tetragonal ordered CdS0.5Se0.5 (space group #122) / DFT-r2SCAN / atomic volume: 27 Å^3/atom
NaCl-type HgPo / PET-MAD-S 1.6 (machine-learned potential) / atomic volume: 30 Å^3/atom [observed: volume 30.52 Å³/atom (diffraction)]
monoclinic NiAu2Ag3Pd6In3 (space group #8) / MACE-MPA-0 (machine-learned potential) / atomic volume: 17 Å^3/atom
orthorhombic LuScO3 (space group #62) / SevenNet-l3i5 (machine-learned potential) / atomic volume: 12 Å^3/atom
orthorhombic NiCu (space group #51) / PET-OMat-S (machine-learned potential) / atomic volume: 11 Å^3/atom
trigonal CsCaSbCl6 (space group #149) / MACE-MPA-0 (machine-learned potential) / atomic volume: 39 Å^3/atom
tetragonal Au2SiTe4 (space group #121) / DFT-r2SCAN / atomic volume: 30 Å^3/atom
Au4In2SnSb (space group Pmm2) / MS0 / atomic volume: 21 Å^3/atom